First-principles data

At the r2SCAN level, potassium silver platinum fluoride (KAgPtF6) [P312] (+2% biaxial (0001) strain at constant perpendicular cell length) shows a strong-absorption edge at α = 10 × 10⁴ cm⁻¹ of 2.558 eV, a spectral reflectance at 589 nm of 7.181 %, a refractive index at 589 nm of 1.732, an optical constant k at λ = 589 nm of 0.000, a refractive index at 193 nm of 1.502 and an optical constant k at λ = 193 nm of 0.395.
At the HSE06@PBE level, cubic K2TeCl6 [Fm-3m] shows a computed lowest direct bandgap of 3.510 eV.
According to PBEsol, the Cu-Al compound Cu2Al3 [P-3m1] has an average volume per atom of 15 Å³ per atom.
At the r2SCAN level, Y2SSe2 [C2/m] shows an avg. NN distance at the Y site (6 neighbors) of 2.828 Å.
At the PBEsol level, lithium rhenium oxide (Li2ReO3) [R-3c] (remark: not the ground state) shows an average volume per atom of 9 Å³ per atom. In the lab, Li2ReO3 (R3c) shows a volume of 8.79 Å³/atom (diffraction).
According to r2SCAN, Co5Ni [Cmmm] (+1.6% uniaxial strain along [100], other dimensions held) has an average DOS within approximately ±0.2 eV of the Fermi level of 0.841 states/eV per atom, a spin polarization around the Fermi energy of -69.50 %, a largest on-site spin moment of 1.989 μ_B, an energy difference ΔE with respect to the unstrained lattice of 2.420 meV/atom and an axial stress under uniaxial loading (tensile positive) of 4.425 GPa.
At the r2SCAN level, Hf4Si5Ge3 [Cm] shows a ρ of 8.829 g/cm3, a ⟨dNN⟩ of 2.597 Å, a lattice parameter a of 7.408 Å, a lattice parameter b of 7.343 Å, a lattice constant c of 7.642 Å and a lattice parameter β (conventional cell) of 104.0 °.
According to HSE06+D3(BJ), C30H10F6N2O4S2 [P21/c] (at 2 GPa) (remark: without LO-TO splitting) has an ω_max(Γ) of 3287 1/cm.
At the optB88-vdW level, zirconium tantalum nickel telluride (ZrTaNi4Te6) [Pm] (remark: doubtful: it includes the strain energy of another functional's geometry) shows a ΔHf of -0.3 eV atom⁻¹.
At the HSEsol level, a freestanding sheet of ScGeBiTe4 (biaxially strained in plane by +0.75%) shows a computed bandgap energy of 1.2 eV.
According to SevenNet-l3i5 (machine-learned potential), Pd2NiSi4 [R-3m] has a shear modulus (VRH average) of 20.48 GPa, an aggregate Young's modulus Y (VRH) of 58.19 GPa, a C11 of 127.3 GPa, a C12 of 106.2 GPa, a C13 of 118.4 GPa and a C33 of 217.2 GPa.
At the HSE06 level, SnAg2SbBi2 [Cm] shows a compression modulus of 60 GPa.
At the PBEsol level, magnesium cadmium fluoride (MgCd2F6) [P-31m] (with the lattice vectors of MgZn2F6) shows a C33 of 174.0 GPa, a C44 of 58.32 GPa, a Poisson's ratio (Hill) of 0.439, a longitudinal acoustic velocity (polycrystalline average) of 5.851 km s⁻¹, a vt (polycrystal) of 1.928 km s⁻¹ and a θD from the mean sound velocity of 292.1 K.
At the r2SCAN level, hafnium telluride (Hf5Te4) [I4/m] (+3% shear, axes [001] and [100]) shows a ⟨dNN⟩ of 2.911 Å, a shortest Hf–neighbor distance in the first coordination shell of 2.887 Å and a maximum first-shell bond length around hafnium of 3.786 Å.
According to PET-OMAD-S (machine-learned potential), BaSr3SeTe3 [Amm2] (under biaxial strain of -1% in the (010) plane) has an energy difference ΔE with respect to the unstrained lattice of 2.185 meV/atom and a direction-averaged in-plane stress σip (positive for tension) of -0.999 GPa.
According to MACE-MPA-0 (machine-learned potential), In4AlN2As3 [Cm] (remark: doubtful) has an average volume per atom of 22 Å³ per atom.